Calculated properties

| crystal | symmetry | case | theory | remark | result | experiment |
|---|---|---|---|---|---|---|
| trigonal strontium disilicide | #164 | - | DFT (PBE) | - | mean density of states in a window of roughly ±0.2 eV centred on EF 0.204 states/eV per atom; average band velocity magnitude at EF 6.198 10⁵ m/s; direction-averaged Drude plasma frequency 3.058 eV; intraband plasma energy for polarisation parallel to the basal plane 3.286 eV; intraband plasma frequency ωp (E ∥ c) 2.540 eV; directionally averaged resistivity–mean free path product 35.79 10⁻¹⁶ Ω m² | - |
| trigonal TiWN | #156 | - | r2SCAN meta-GGA | - | mean density of states in a window of roughly ±0.2 eV centred on EF 0.416 states/eV per atom; average band velocity magnitude at EF 5.468 10⁵ m/s | - |
| B2 AuZn | Pm-3m | -0.5% uniaxial strain along [111] | PBE+D3 | - | mean density of states in a window of roughly ±0.2 eV centred on EF 0.238 states/eV per atom; average band velocity magnitude at EF 15.24 10⁵ m/s; direction-averaged Drude plasma frequency 9.416 eV; intraband plasma energy for polarisation parallel to the basal plane 9.383 eV; intraband plasma frequency ωp (E ∥ c) 9.482 eV; directionally averaged resistivity–mean free path product 8.229 10⁻¹⁶ Ω m² | - |
| ZrRuPtSi2 | I-4m2 | - | DFT (PBEsol) | - | mean density of states in a window of roughly ±0.2 eV centred on EF 0.370 states/eV per atom | - |
| tetragonal NiAgCu2 | #139 | - | r2SCAN meta-GGA | doubtful | mean density of states in a window of roughly ±0.2 eV centred on EF 0.414 states/eV per atom | - |
| cubic NbRu2Al | #225 | at 12 GPa | r2SCAN meta-GGA | - | mean density of states in a window of roughly ±0.2 eV centred on EF 0.053 states/eV per atom | - |
| CaZn2Sb2 | P-3m1 | -2% biaxial strain in the (0001) plane | DFT (PBEsol) | - | mean density of states in a window of roughly ±0.2 eV centred on EF 0.030 states/eV per atom; ΔE vs. the undeformed cell 6.869 meV atom⁻¹; mean in-plane normal stress in the tension-positive convention -2.334 GPa | - |
| hexagonal HfC2 | #191 | - | MS2 | - | mean density of states in a window of roughly ±0.2 eV centred on EF 0.265 states/eV per atom; average band velocity magnitude at EF 9.007 10⁵ m/s | - |
| CaNi2Si2 | I4/mmm | - | DFT-LDA | - | mean density of states in a window of roughly ±0.2 eV centred on EF 0.556 states/eV per atom | - |
| TiAgCuAl | P4mm | - | DFT (PBEsol) | - | mean density of states in a window of roughly ±0.2 eV centred on EF 0.692 states/eV per atom; average band velocity magnitude at EF 3.625 10⁵ m/s; Hill shear modulus 52.12 GPa; polycrystalline Young's modulus (Hill) 137.9 GPa; single-crystal elastic constant C11 184.8 GPa; single-crystal elastic constant C12 87.47 GPa | - |
| tetragonal TaRuRhCu | #99 | on the lattice of TaRuRhAl | r2SCAN meta-GGA | - | mean density of states in a window of roughly ±0.2 eV centred on EF 0.432 states/eV per atom; average band velocity magnitude at EF 4.380 10⁵ m/s; direction-averaged Drude plasma frequency 4.186 eV; intraband plasma energy for polarisation parallel to the basal plane 4.531 eV; intraband plasma frequency ωp (E ∥ c) 3.391 eV; directionally averaged resistivity–mean free path product 15.17 10⁻¹⁶ Ω m² | - |
| delta′-niobium nitride | #194 | +1% biaxial strain in the (0001) plane | r2SCAN meta-GGA | - | mean density of states in a window of roughly ±0.2 eV centred on EF 0.186 states/eV per atom; average band velocity magnitude at EF 4.610 10⁵ m/s; direction-averaged Drude plasma frequency 3.196 eV; intraband plasma energy for polarisation parallel to the basal plane 2.987 eV; intraband plasma frequency ωp (E ∥ c) 3.577 eV; directionally averaged resistivity–mean free path product 23.78 10⁻¹⁶ Ω m² | NbN (Fm-3m): plasma energy = 8.89 eV (film, Drude-Lorentz fit to a published dielectric function), plasma energy = 10.6 eV (film, ellipsometry) |
| trigonal Hf2ZrC2N | #164 | - | DFT (PBEsol) | - | mean density of states in a window of roughly ±0.2 eV centred on EF 0.165 states/eV per atom | - |
| CdIn2 | Fm-3m | - | PBE+SOC | - | mean density of states in a window of roughly ±0.2 eV centred on EF 0.412 states/eV per atom | - |
| shandite-type Ni3Sn2S2 | - | +2.4% uniaxial strain along [0001] | DFT (PBEsol) | - | mean density of states in a window of roughly ±0.2 eV centred on EF 0.550 states/eV per atom; ΔE vs. the undeformed cell 3.949 meV atom⁻¹; uniaxial normal stress (compression negative) 3.078 GPa | - |
| tetragonal CaCu2Si2 | #139 | - | DFT (PBEsol) | - | mean density of states in a window of roughly ±0.2 eV centred on EF 0.302 states/eV per atom; Hill shear modulus 58.19 GPa; polycrystalline Young's modulus (Hill) 146.8 GPa; single-crystal elastic constant C11 188.6 GPa; single-crystal elastic constant C12 30.74 GPa; single-crystal elastic constant C13 75.57 GPa | - |
| alpha-hafnium | - | - | revPBE | - | mean density of states in a window of roughly ±0.2 eV centred on EF 0.786 states/eV per atom; average band velocity magnitude at EF 3.719 10⁵ m/s; direction-averaged Drude plasma frequency 4.096 eV; intraband plasma energy for polarisation parallel to the basal plane 4.050 eV; intraband plasma frequency ωp (E ∥ c) 4.187 eV; directionally averaged resistivity–mean free path product 14.12 10⁻¹⁶ Ω m² | - |
| AuY | Pm-3m | on the lattice of MgY | DFT (PBE) | - | mean density of states in a window of roughly ±0.2 eV centred on EF 0.662 states/eV per atom; average band velocity magnitude at EF 5.613 10⁵ m/s | - |
| nickeline (nickel arsenide) | #194 | - | r2SCAN meta-GGA | - | mean density of states in a window of roughly ±0.2 eV centred on EF 0.486 states/eV per atom; direction-averaged Drude plasma frequency 6.619 eV; intraband plasma energy for polarisation parallel to the basal plane 6.500 eV; intraband plasma frequency ωp (E ∥ c) 6.849 eV; directionally averaged resistivity–mean free path product 8.685 10⁻¹⁶ Ω m²; ρ0λ within the basal plane 9.128 10⁻¹⁶ Ω m² | - |
| AlB2-type scandium diboride | - | - | DFT (PBE) | - | mean density of states in a window of roughly ±0.2 eV centred on EF 0.310 states/eV per atom; average band velocity magnitude at EF 5.955 10⁵ m/s | - |
| cubic sodium | #229 | -0.5% biaxial strain in the (110) plane | DFT (PBE) | - | mean density of states in a window of roughly ±0.2 eV centred on EF 0.456 states/eV per atom; average band velocity magnitude at EF 10.75 10⁵ m/s; direction-averaged Drude plasma frequency 6.041 eV; directionally averaged resistivity–mean free path product 13.96 10⁻¹⁶ Ω m² | unstrained Na (Im-3m): plasma energy = 5.91 eV (from optical plasma edge, core polarisation neglected) |
| cubic WNbMo2 | #225 | - | DFT (PBEsol) | doubtful | mean density of states in a window of roughly ±0.2 eV centred on EF 0.455 states/eV per atom; average band velocity magnitude at EF 7.239 10⁵ m/s | - |
| tetragonal NbCo2Al | #123 | - | SCAN | - | mean density of states in a window of roughly ±0.2 eV centred on EF 0.646 states/eV per atom; average band velocity magnitude at EF 4.316 10⁵ m/s | - |
| tetragonal CaPd2Si2 | #139 | on the lattice of CaPd2As2 | DFT (PBEsol) | - | mean density of states in a window of roughly ±0.2 eV centred on EF 0.525 states/eV per atom | - |